Computed values

DFT-r2SCAN predicts that the 119Sn Mössbauer spectrum of Ba2Pt4Sn3As (P-4m2) has a mean isomer shift against CaSnO3 or SnO2 of 1.85 mm/s.
DFT-r2SCAN gives rhombohedral CoAuS2 (R-3m, rhombohedral) a mean Bader charge (Co) of 0.81 e, a mean Bader charge (Au) of 0.16 e and a mean Bader charge (S) of -0.49 e.
DFT-r2SCAN gives orthorhombic LaPtGe2 (Cmcm, orthorhombic) a nearest neighbours (Pt–Ge) of 2.47 Å and a nearest neighbours (La–Ge) of 3.30 Å.
DFT-r2SCAN predicts that tetragonal Ca2YAg2 (P4/mbm, tetragonal) has a mean Bader basin volume (Ca) of 16.0 Å³, a mean Bader basin volume (Y) of 30.6 Å³ and a mean Bader basin volume (Ag) of 38.1 Å³.
DFT-r2SCAN predicts that tetragonal YGa2Bi (P4/mmm, tetragonal) has an absorption of a small sphere in water (400 to 700 nm) of 11 μm²/μm³ and an absorption of a small sphere in water (700 to 1350 nm) of 2.6 μm²/μm³.
r²SCAN+rVV10 gives monoclinic La6GeP2S3 (C2/m, monoclinic) an elastic constant (C11) of 171 GPa, an elastic constant (C12) of 28.8 GPa, an elastic constant (C13) of 31.6 GPa, an elastic constant (C22) of 137 GPa, an elastic constant (C23) of 70.5 GPa and an elastic constant (C33) of 129 GPa.
DFT-r2SCAN gives NbIr2Pt (P4/mmm) a field gradient Vzz (Nb) of -1.62 ×10²¹ V/m², a field gradient's asymmetry (Nb) of 0.00, a quadrupole coupling size (Nb) of 12.5 MHz and a highest NQR line (Nb) of 2.09 MHz.
r²SCAN + spin-orbit coupling gives RbLiSeCl6 (P312) a valence spin splitting of 23 meV and a conduction spin splitting of 210 meV.
In the lab, EuFe2P2 (I4/mmm) shows a net moment of 1.34 μB/atom (roughly, at 2 K, by magnetisation, on a polycrystal). DFT-r2SCAN gives tetragonal EuFe2P2 (I4/mmm, tetragonal) a net moment of 0.0 μB per atom.
DFT-r2SCAN gives orthorhombic Ni3Cu3In2 (Pmmm, orthorhombic) a mean Bader charge (Ni) of -0.22 e, a mean Bader charge (Cu) of -0.09 e and a mean Bader charge (In) of 0.46 e.
r²SCAN+rVV10 predicts that Cs2LiTlCl6 (Fm-3m) has a nearest neighbours (Li–Cl) of 2.57 Å, a nearest neighbours (Tl–Cl) of 2.59 Å and a nearest neighbours (Cs–Cl) of 3.65 Å.
DFT-r2SCAN gives orthorhombic PdSnTe (Pbca, orthorhombic) an energy of formation of -0.4 eV per atom.